Calculated properties

Calculations on CuCsS in Cmcm (-1.2% strain applied along the [010] axis) with PBEsol yield an εs of 8.2. With SevenNet-l3i5 (machine-learned potential), we obtain for Ga3InP2Sb2 in Pm (-4.5% strain applied along the [100] axis) an average volume per atom of 25.9 Å³/atom. With PBEsol, we obtain for MgPbSSe in C2/m (remark: without LO-TO splitting) a maximum zone-center phonon frequency (no LO-TO splitting) of 243 1/cm. With r2SCAN, we obtain for SiGe in P-6m2 (biaxially strained by +1% in the (0001) plane) an energy relative to the unstrained structure of 2.672 meV per atom and an average in-plane stress (tensile positive) of 2.104 GPa. Calculations on ZrSc3As2 in P-4m2 with MS2 yield a computed Eg of 0.00 eV. With PBEsol, we obtain for ZnP2 in I4122 (constrained to the CdP2 lattice) a computed Eg (direct) of 1.242 eV. As measured, unstrained ZnP2 (P43212) has a smallest direct gap of 2.46 eV (at an unstated temperature). With PET-OMat-S (machine-learned potential), we obtain for BiSbIn2O6 in Pmn21 (under uniaxial strain of +2% in the [001] direction, other dimensions fixed) an energy relative to the unstrained structure of 3.127 meV per atom and a uniaxial stress σ (positive in tension) of 3.440 GPa. Calculations on RhRbTe2 in R-3m with PET-MAD-S 1.6 (machine-learned potential) yield a Hill-averaged shear modulus GH of 20.94 GPa, a Young's modulus (Voigt–Reuss–Hill average) of 53.53 GPa, an elastic stiffness coefficient c11 of 82.50 GPa, an elastic stiffness coefficient c12 of 22.37 GPa, an elastic stiffness coefficient c13 of 27.30 GPa and an elastic stiffness coefficient c33 of 50.92 GPa.